First-principles data

1. Ag2InTh (No. 225): r²SCAN volume 22.8 Å³ per atom
2. Ge7O16Pb (No. 1), NM calculation: HSE06 volume 16.2 Å³ per atom
3. stannite-type Cu2HgSnTe4: HSEsol volume 29.3 Å³ per atom
4. CuLaO6SrTi (No. 51): r2SCAN+U volume 11.8 Å³ per atom
5. CH3NH3InGe2Cl6 (No. 1): r2SCAN+rVV10 volume 18.9 Å³ per atom
6. Tc3C2 (R-3m): r²SCAN volume 10.7 Å³ per atom
7. MoSe16W7 (No. 187): r2SCAN+rVV10 volume 20.7 Å³ per atom
8. nickel ferrite (No. 74): r²SCAN volume 10.3 Å³ per atom
9. AgPo (P63/mmc): r²SCAN volume 27.0 Å³ per atom
10. AsPd8 (No. 65): r²SCAN volume 15.5 Å³ per atom
11. AsBr8Cl24I12Sb3 (No. 2): rev-vdW-DF2 volume 32.6 Å³ per atom
12. Ca2GaHg (No. 26): revTPSS volume 26.6 Å³ per atom
13. CuHfLiNd3O28S4Te4 (No. 1): r2SCAN+U volume 13.7 Å³ per atom
14. A15 niobium-germanium: r²SCAN volume 17.0 Å³ per atom [measured: volume 17.25 Å³/atom (diffraction)]
15. calcium hexafluorosilicate (No. 176): r²SCAN volume 13.0 Å³ per atom
16. AlCu14Sc (No. 25): r²SCAN volume 12.2 Å³ per atom